{"compound": "Zn2Cd3S2Te3", "space_group": "Imm2", "method": "LDA", "theoretical energy gap [eV]": 0.49}
{"compound": "Ta3MoC4", "space_group": "Pmmm", "method": "SOGGA", "ΔE_f [eV/atom]": -0.48}
{"compound": "Cu₂CdSiSTe₃", "space_group": "Cm, no. 8", "method": "r2SCAN", "lowest optical phonon frequency at Γ (imaginary shown as negative) [cm⁻¹]": 47.88}
{"compound": "NiAgTe", "space_group": "F-43m, no. 216", "method": "PBEsol", "lowest optical phonon frequency at Γ (imaginary shown as negative) [cm⁻¹]": 118.7, "electron-phonon coupling strength λ": 0.356, "electron mean free path (EMFP) at room temperature [nm]": 7.149}
{"compound": "NiO₂", "space_group": "P6₃mc, no. 186", "system": "(0001) in-plane biaxial strain of +1.5%", "method": "r2SCAN+D3(BJ)", "lowest optical phonon frequency at Γ (imaginary shown as negative) [cm⁻¹]": 37.38}
{"compound": "In₂Al₅As₅Bi₂", "space_group": "R3m, no. 160", "method": "AM05", "theoretical energy gap [eV]": 0.00}
{"compound": "MgZnTe2", "space_group": "I-42d", "system": "+1% biaxial strain in the (110) plane", "method": "LDA", "mean atomic volume [A^3/atom]": 29.7}
{"compound": "PdS", "space_group": "P4₂/mmc, no. 131", "method": "PBEsol", "mean atomic volume [A^3/atom]": 18.4, "measured": "PdS (P42/m): volume 17.08 Å³/atom (diffraction)"}
{"compound": "In₂GaTe₃", "space_group": "P-3m1, no. 164", "system": "+2% (0001) biaxial strain, out-of-plane dimension fixed", "method": "vdW-DF2", "DOS near E_F (about ±0.2 eV) [states/eV per atom]": 0.513, "avg. in-plane stress (+ = tension) [GPa]": 1.148}
{"compound": "ordered Mg₀.₅Hg₀.₂₅Zn₀.₂₅Te", "space_group": "Pmm2, no. 25", "system": "same cell size and shape as Cd₂HgZnTe₄", "method": "B1WC", "theoretical energy gap [eV]": 1.85}
{"compound": "MgMoCl₆", "space_group": "R-3, no. 148", "method": "PBEsol", "volumetric mass density [g/cm^3]": 3.119, "mean nearest-neighbour (NN) spacing [Å]": 2.384, "cell parameter a [Å]": 6.097, "unit-cell edge length c [Å]": 16.52, "average Cl-site bond length (2 nearest neighbors) [Å]": 2.436}
{"compound": "ordered Ti₀.₇₅Zr₀.₂₅C", "space_group": "P-6m2, no. 187", "method": "rVV10", "DOS near E_F (about ±0.2 eV) [states/eV per atom]": 0.152}
{"compound": "YZr₂Al₆", "space_group": "P6/mmm, no. 191", "method": "HSE06", "B_0 [GPa]": 103}
{"compound": "Pd₄Se", "space_group": "P-42₁c, no. 114", "system": "(001) in-plane biaxial strain of -3%", "method": "r2SCAN+SOC", "theoretical energy gap [eV]": 0.00, "measured": "unstrained Pd4Se (P-421c): band gap 0 eV (a metal, no gap)"}
{"compound": "ZnNbCu4", "space_group": "F-43m", "method": "PBEsol", "lowest optical phonon frequency at Γ (imaginary shown as negative) [cm⁻¹]": 74.93}
{"compound": "SrInCuS₃", "space_group": "Cmcm, no. 63", "method": "HSEsol", "theoretical minimum direct band gap [eV]": 1.510}